Computed values

[DFT (LDA)] Sb2Se2Te, sheet (remark: without LO-TO splitting): highest-frequency Γ mode without LO–TO splitting = 201 cm-1
[DFT-PBEsol] SnSb2Te4, sheet, -1% biaxial strain in its plane: electron affinity = 4.1 eV
[DFT (LDA)] BKN₂Na₂ [No. 139]: calculated smallest direct gap = 2.485 eV
[DFT-PBE] C₂ScTlZn [No. 115], at 15 GPa: ΔV/V_0 = -15.85 %
[PET-OMat-S (machine-learned potential)] BaCuSnTe₄ [No. 82]: min. optical phonon freq. at Γ (imag. as negative) = -42.08 cm-1
[GLLB-SC] CdZnS2 [P3m1], -1% uniaxial strain along [0001]: calculated smallest direct gap = 2.780 eV
[DFT-r2SCAN] La₂O₆ScY [No. 14]: average volume per atom = 14 Å³/atom
[PET-OMat-S (machine-learned potential)] BaCl2 [P-62m]: average volume per atom = 30 Å³/atom [experiment: BaCl2 (Fm-3m): volume = 32.95 Å³/atom (diffraction)]